Compound	Space group	System	Method	Remark	Result	observed
tetragonal rutile VO2(100) surface	-	6.9 Å thick film	PBEsol	doubtful	average nearest-neighbor distance 1.810 Å; slab thickness between the outermost nuclei 6.530 Å; shortest interatomic distance 1.763 Å	-
hexagonal GaTe	P6_3/mmc, no. 194	-	PBE+D3(BJ)	-	average volume per atom 30 Å3/atom	GaTe (C2/m): volume 29.94 Å³/atom (diffraction)
hexagonal ordered In0.5Ga0.5Se	P-6m2, no. 187	zinc dopant on an indium site, site fraction 1/8	PBE+D3(BJ)	doubtful: the moment doesn't fit the electron count, so bands are partly filled on this k-mesh	total magnetic moment per cell 0.548 Bohr magnetons; largest on-site spin moment 0.018 Bohr magnetons	-
Li3Ag	P63/mmc	(0001) surface, 11.6 Å film	RPBE	doubtful: it includes the strain energy of another functional's geometry	surface energy 0.6 J/m²	-
hexagonal intermetallic CoCu	P-6m2, no. 187	-	MACE-MPA-0 (machine-learned potential)	-	Hill shear modulus 59.21 GPa; modulus of elasticity (Hill average) 158.4 GPa; single-crystal elastic constant C11 278.4 GPa; single-crystal elastic constant C12 175.1 GPa; single-crystal elastic constant C13 74.32 GPa; single-crystal elastic constant C33 273.1 GPa	-
rhombohedral YSc3InN5 (yttrium scandium indium nitride)	R3m, no. 160	-	PBEsol	-	a-axis lattice constant 3.255 Å; unit-cell edge length c 39.49 Å	-
orthorhombic ordered FeSe0.25Te0.75	Amm2, no. 38	sheet, number of layers: 1	PBE+D3(BJ)	-	enthalpy of formation 0.0 eV atom⁻¹	-
monoclinic SnGeSi10	Pm, no. 6	-	PBEsol	-	longitudinal wave velocity of the polycrystalline aggregate 7.193 km s⁻¹; transverse wave speed c_T in a polycrystalline solid 4.237 km s⁻¹; Debye characteristic temperature from elastic data 504.2 K	-
rhombohedral ordered Cs0.5Rb0.5H(11-20) surface	R-3m, no. 166	8.8 Å thick film	WC	-	electron affinity 0.8 eV	-
rhombohedral ordered Ge1.5Si1.5N4	R3, no. 146	sulfur dopant on a nitrogen site (next to 3 Si), site fraction 1/16	PBE+D3(BJ)	doubtful: it includes the strain energy of another functional's geometry	ΔE_sub 3.3 eV	-
rhombohedral ordered Sc0.5Al0.5N(10-10) surface	R-3m, no. 166	3.5 Å thick film	PBE	-	valence band maximum below the vacuum level 4.1 eV	-
orthorhombic MgSiN2	Pna21	(100) surface, 13.2 Å film	PBEsol	-	valence band maximum below the vacuum level 4.9 eV	-
luzonite Al0.25Ga0.75As	P-43m, no. 215	-	PET-OMat-S+D3(BJ) (machine-learned potential)	-	average volume per atom 23 Å3/atom	-
β-LiAsSe2	-	-	PET-OMAD-S (machine-learned potential)	-	average volume per atom 21 Å3/atom	volume 21.74 Å³/atom (100 K, diffraction)
orthorhombic Ta2B (tantalum boride)	Pbcn, no. 60	(001) surface, 8.4 Å thick film	PBEsol	-	work function φ 3.8 eV	-
HfSn3S8	C2/m	sheet, 2 layers	PBE+D3(BJ)	-	cleaving energy 0.3 J/m²	-
Ta2NbCr3N6	P31m	-	HSE06	-	calculated band gap 0.0 eV	-
trigonal In3GaSe3S	P3m1, no. 156	zinc dopant on a gallium site, site fraction 1/4	SevenNet-l3i5 (machine-learned potential)	doubtful: it includes the strain energy of another functional's geometry	ΔE_sub 0.5 eV	-
trigonal Pb2GeSi9C12	P3m1, no. 156	-	GFN1-xTB (tight binding)	-	calculated band gap 2.2 eV	-
Ge4H	-	sheet, H → F in the outermost H layer	optB88-vdW	-	work function φ 7.2 eV	-
ordered SnS0.5Se0.5	-	sheet	rSCAN	-	electron affinity 3.2 eV	-
trigonal Ta6CN2	P-31m, no. 162	-	LAK	doubtful: it includes the strain energy of another functional's geometry	enthalpy of formation -0.9 eV atom⁻¹	-
monoclinic Ba3Cd2Sb4 (barium cadmium antimonide)	C2/m, no. 12	(010) surface, 4.9 Å thick film	LDA	-	valence band maximum below the vacuum level 3.5 eV	-
Mo6PtAl	Pm-3	Zn substituting for Al, 1 in 4	optB86b-vdW	doubtful: it includes the strain energy of another functional's geometry	ΔE_sub 1.0 eV	-
TiMoSeTe3	P3m1	Br substituting for Te (site 1 of 3), 1 in 12	LDA	-	electronic DOS in a window of about ±0.4 eV centered on the Fermi energy 0.455 states/eV per atom	-
tetragonal Sr2ZrSnO6 (strontium zirconium tin oxide)	I4/m, no. 87	-	PBE	-	a-axis lattice constant 5.790 Å; unit-cell edge length c 8.339 Å; D_calc 5.715 g cm⁻³; average nearest-neighbor distance 2.195 Å; shortest interatomic distance 2.080 Å	-
CeMg2Si2-type BaPd2As2	-	neutral arsenic antisite on the palladium site, 30-atom supercell, referenced to the pure elements	PBE	-	formation energy E_f 1.2 eV	-
tetragonal HfTiZr2O8 (hafnium titanium zirconium oxide)	I-42m, no. 121	neutral oxygen monovacancy (4-fold site), 24-atom supercell, referenced to the pure elements	SevenNet-l3i5 (machine-learned potential)	-	formation energy E_f 5.5 eV	-
AuGaTe2	R3m	(11-20) surface, 6.7 Å film	PBEsol	-	electron affinity 4.7 eV	-
orthorhombic ordered Zr0.5Ti0.5Si(100) surface	Pmn2_1, no. 31	3.7 Å thick film	PBEsol	-	work function φ 4.1 eV	-
tetragonal Ti2Nb2CN3	I4/mmm, no. 139	lead dopant on a niobium site, site fraction 1/8	PBEsol	-	ΔE_sub 7.6 eV	-
trigonal Ga5AlAs6 (gallium aluminum arsenide)	P3m1, no. 156	neutral arsenic antisite on the gallium site (site 4 of 5), 36-atom supercell, referenced to the pure elements	PBEsol	doubtful	formation energy E_f 1.9 eV	-